Simulation summary

compound	space group	case	theory	remark	result	experimental value
ordered NiGe0.5Si0.5	Pmn2_1	+1% biaxial strain in the (001) plane	DFT (LDA)	-	density of electronic states g(E) within roughly 0.2 eV on either side of the Fermi level 0.277 states/eV per atom	-
B2 TiRu	-	-2.4% biaxial strain in the (001) plane	DFT (r2SCAN)	-	volume 14 Å3/atom	unstrained TiRu (Pm-3m): volume = 14.42 Å³/atom (diffraction)
Bi2TiAlO6	R3	-	DFT (r2SCAN)	-	density of electronic states g(E) within roughly 0.2 eV on either side of the Fermi level 0.275 states/eV per atom	-
Ti8CN3	C222	-	DFT (r2SCAN)	-	a 5.884 angstrom; b 8.889 angstrom; c 5.878 angstrom; volumetric mass density 4.720 g/cc; mean distance to the closest neighbouring atom 2.065 angstrom; shortest center-to-vertex distance in the C coordination polyhedron 2.077 angstrom	-
MgZnIn4O8	F-43m	at 9 GPa	DFT (PBE)	-	computed Eg (direct) 1.803 eV	-
Al2O3 (aluminum oxide)	Fdd2	-	DFT (PBE)	-	Voigt–Reuss–Hill shear modulus 114.8 GPa; modulus of elasticity (Hill average) 287.0 GPa; polycrystalline Poisson's ratio ν (Hill average) 0.251; polycrystalline longitudinal sound velocity 9.362 km s⁻¹; isotropic aggregate VS 5.401 km s⁻¹	Al2O3 (R-3c): Young's modulus = 380 GPa (FP fiber), Poisson's ratio = 0.26 (FP alumina fibre); Al2O3 (corundum, R-3c): longitudinal speed of sound = 10.83 km/s (298 K, isotropic average from elastic moduli); Al2O3 (phase not stated): shear modulus = 152 GPa (ceramic, 298 K, 99.5% Al2O3); Al2O3 (α, R-3c): transverse speed of sound = 6.43 km/s (isotropic average)
zincblende magnesium telluride	-	-	AM05	-	CBM effective mass 0.17 m₀	-
FeAlNAs	P3m1	-	PET-OMat-S (machine-learned potential)	not the ground state	volume 16 Å3/atom	-